compound	space group	case	theory	remark	result	observed
hexagonal ZnSnSSe	P6<sub>3</sub>mc	-	rev-vdW-DF2	-	onset energy of strong light absorption (abs. coeff. 10/μm) 1.918 eV; power reflection coefficient at 589 nm 32.47 %; refractive index at a wavelength of 589 nm 3.466; 589 nm extinction coefficient 0.765; refractive index at a wavelength of 193 nm 1.861; 193 nm extinction coefficient 1.967	-
orthorhombic NiOBr	Pmmn	fixed TiOBr cell	r2SCAN meta-GGA	-	average DOS within approximately ±0.2 eV of the Fermi level 0.435 states/eV per atom; spin polarization near the Fermi level 98.17 %; max. atomic spin moment m<sub>s</sub> 1.081 Bohr magnetons	-
NaCl-type InTe	-	+2% [110] uniaxial strain	rMGGAC	doubtful: the run may have ended in a false, metastable or unconverged electronic or spin state	power reflection coefficient at 589 nm 26.95 %; refractive index at a wavelength of 589 nm 3.075; 589 nm extinction coefficient 0.483; refractive index at a wavelength of 193 nm 1.569; 193 nm extinction coefficient 1.637	-
orthorhombic Ba<sub>2</sub>Y<sub>2</sub>S<sub>5</sub>	Ima2	-	DFT (PBEsol)	-	volumetric mass density 3.844 g/cm³; average nearest-neighbor distance 2.700 Å; a 19.42 Å; unit cell dimension b 7.605 Å; unit-cell parameter c 7.171 Å; average distance from the Y site to its first coordination shell 2.636 Å	-
monoclinic HfMo<sub>3</sub>N<sub>4</sub>	C2/m	-1% [001] uniaxial strain	DFT (PBEsol)	-	atomic volume 10.2 A^3/atom	-
tetragonal Hf<sub>5</sub>Ru	P4/mmm	fixed Nb<sub>5</sub>Ru cell	r2SCAN meta-GGA	-	average DOS within approximately ±0.2 eV of the Fermi level 1.174 states/eV per atom	-
tetragonal Ti<sub>5</sub>C<sub>4</sub>	I4/m	-	GFN1-xTB (tight binding)	without LO-TO splitting	highest optical phonon frequency at Γ 555 cm⁻¹	-
Au4Si2TeSe5	Cm	-	DFT (PBEsol)	-	atomic volume 25.4 A^3/atom	-
C3BrN	P21/m	at 4 GPa	rev-vdW-DF2	doubtful	hole effective mass (harmonic mean over directions) 0.996 mₑ	-
tetragonal AgBiOSe	P4/nmm	-	MGGAC	-	effective mass of electrons 0.22 mₑ	-
La2Y3ScS9	P3m1	-	HSE06 hybrid DFT	-	atomic volume 23.8 A^3/atom	-
NiAs-type BaO	P63/mmc	at 16 GPa	HSE06 hybrid DFT	doubtful: two programs disagree under PBEsol	hole effective mass (harmonic mean over directions) 0.947 mₑ	-
trigonal Ta<sub>2</sub>MoSiC<sub>4</sub>	P3m1	-	HSE06 hybrid DFT	doubtful: it includes the strain energy of another functional's geometry	heat of formation 0.16 eV atom⁻¹	-
Hf2VS6	R-3	-	vdW-DF2	doubtful	average DOS within approximately ±0.2 eV of the Fermi level 0.514 states/eV per atom	-
orthorhombic NaGaSe<sub>2</sub>	Ibam	-	PET-OMat-S+D3(BJ) (machine-learned potential)	-	bulk modulus B 33 GPa	-
cubic TiMnPtIn	F-43m	-	r²SCAN+SOC	doubtful	average DOS within approximately ±0.2 eV of the Fermi level 1.133 states/eV per atom; max. atomic spin moment m<sub>s</sub> 3.639 Bohr magnetons; magnitude of the largest atomic orbital magnetic moment 0.072 Bohr magnetons	-
hexagonal NbCo<sub>2</sub>	P6<sub>3</sub>/mmc	(0001)-plane biaxial strain: +1.6%	DFT (PBEsol)	-	atomic volume 12.5 A^3/atom	unstrained NbCo2 (Fd-3m): volume = 12.95 Å³/atom (diffraction)
MnFe2PtNi2	Pmmm	-	DFT (PBEsol)	-	max. atomic spin moment m<sub>s</sub> 3.084 Bohr magnetons	-
Cd3Zn2Se3Te2	Cm	-1.5% uniaxial strain along [100]	GW (G0W0@PBEsol)	-	calculated minimum direct energy gap 1.183 eV	-
tetragonal TiMn<sub>2</sub>Fe<sub>5</sub>	I4/mmm	(001)-plane biaxial strain: +3%	r²SCAN+rVV10	doubtful	average DOS within approximately ±0.2 eV of the Fermi level 0.765 states/eV per atom; spin polarization near the Fermi level -47.36 %; max. atomic spin moment m<sub>s</sub> 3.622 Bohr magnetons	-
WRhNi2	P4/mmm	-	r2SCAN meta-GGA	-	calculated band gap 0.00 eV	-
orthorhombic CoPt<sub>2</sub>AgAl<sub>4</sub>	Pmmm	-	DFT (PBEsol)	-	heat of formation -0.61 eV atom⁻¹	-
tetragonal Hf<sub>2</sub>Ir<sub>2</sub>CoNiAl<sub>2</sub>	P-4m2	-1% [100] uniaxial strain	SevenNet-l3i5 (machine-learned potential)	-	atomic volume 15.1 A^3/atom	-
SrLa2SnO6	R3	R3 order with 40% unlike pairs	r2SCAN meta-GGA	doubtful: a label or description may not fit the structure that was computed	atomic volume 15.5 A^3/atom	-